Calculated properties

Calculations on CuPt-ordered AsIn2Sb with RPBE yield a volume of 34.2 Å³/atom.
With mBJ, we obtain for MgCd2Zn3O6 (Cm) a hole mass (harmonic mean over directions) of 1.105 m_e.
With PET-OMat-S (machine-learned potential), we obtain for Ag2AlInTe4 (I-4) a volume of 33.2 Å³/atom.
Experiment gives VPt3 (Pm-3m) a saturation moment per atom of 0.025 μB (4.2 K, high-field magnetization to 150 kOe). With r²SCAN+rVV10, we obtain for VPt3 (Pm-3m) a net moment of 0.33 μB/atom.
Calculations on Pt4SiGe3 (Pm) (-0.5% biaxial strain in the (100) plane) with GGA-PBE yield a density of states within about 0.2 eV of the Fermi level of 0.236 states/eV per atom.
With GGA-PBEsol, we obtain for CuIn2O6Sn (P-6m2) (+1% isotropic strain within the (0001) plane) a density of states within about 0.2 eV of the Fermi level of 0.238 states/eV per atom, a spin polarisation near the Fermi level of 60.94 %, a largest spin moment on one atom of 0.523 μB, an energy relative to the unstrained cell of 1.717 meV/atom and a mean in-plane stress, positive in tension of 2.393 GPa.
With GGA-PBEsol, we obtain for LaCuOS (P4/nmm) (-3% uniaxial strain along [110]) a lowest optical phonon at the zone centre (negative if imaginary) of 65.59 cm⁻¹, a mean electronic relative permittivity of 7.614 and a long-wavelength refractive index (mean over directions) of 2.759.
With GGA-PBE, we obtain for AlCu2O4Sc (P-3m1) a lowest optical phonon at the zone centre (negative if imaginary) of 62.14 cm⁻¹.